Er3Al5O12 garnet: calculated and measured properties

Debye temperature
- experiment: 630 K
- calculated, PBEsol: 618 K
- calculated, revPBE: 599 K
- calculated, PBE0: 637 K
- calculated, PBE: 608 K
- calculated, HSE06: 637 K
- calculated, HSEsol: 644 K
- calculated, r2SCAN+rVV10: 642 K
- calculated, LDA: 633 K
- calculated, revTPSS: 616 K
- calculated, r²SCAN: 639 K
- calculated, MS2: 625 K
- calculated, RPBE: 596 K
- calculated, revPBE+D3: 616 K
- calculated, r2SCANh: 646 K

Lattice constant a
- experiment: 11.983 Å (295 K, diffraction)
- experiment: 11.98 Å (garnet)
- experiment: 11.962 Å (garnet)
- calculated, AM05: 11.94 Å
- calculated, RPBE: 12.15 Å
- calculated, revPBE: 12.12 Å
- calculated, PBE0: 11.93 Å
- calculated, PBE: 12.05 Å
- calculated, vdW-DF-cx: 11.96 Å
- calculated, PBEsol: 11.92 Å
- calculated, HSE06: 11.93 Å
- calculated, HSE06+D3: 11.84 Å
- calculated, LDA: 11.8 Å
- calculated, rev-vdW-DF2: 11.99 Å
- calculated, revTPSS: 11.97 Å
- calculated, vdW-DF3-opt2: 11.97 Å
- calculated, SCAN: 11.9 Å

Volume
- experiment: 10.72 Å³/atom (102 K, diffraction)
- experiment: 10.75 Å³/atom (295 K, diffraction)
- experiment: 10.78 Å³/atom (293 K, diffraction)
- calculated, HSE06: 10.62 Å³/atom
- calculated, optB86b-vdW: 10.75 Å³/atom
- calculated, LDA: 10.28 Å³/atom
- calculated, PBE: 10.93 Å³/atom
- calculated, r2SCANh: 10.55 Å³/atom
- calculated, r2SCAN+D4: 10.55 Å³/atom
- calculated, r2SCAN+D3: 10.53 Å³/atom
- calculated, PBEsol: 10.59 Å³/atom
- calculated, rev-vdW-DF2: 10.76 Å³/atom
- calculated, SCAN: 10.54 Å³/atom
- calculated, r²SCAN: 10.62 Å³/atom
- calculated, PBE0: 10.61 Å³/atom
- calculated, r2SCAN0: 10.45 Å³/atom
- calculated, LAK: 10.81 Å³/atom

Density
- experiment: 6.43 g/cm³ (garnet)
- calculated, r2SCANh: 6.52 g/cm³
- calculated, r²SCAN: 6.48 g/cm³
- calculated, PBE0: 6.48 g/cm³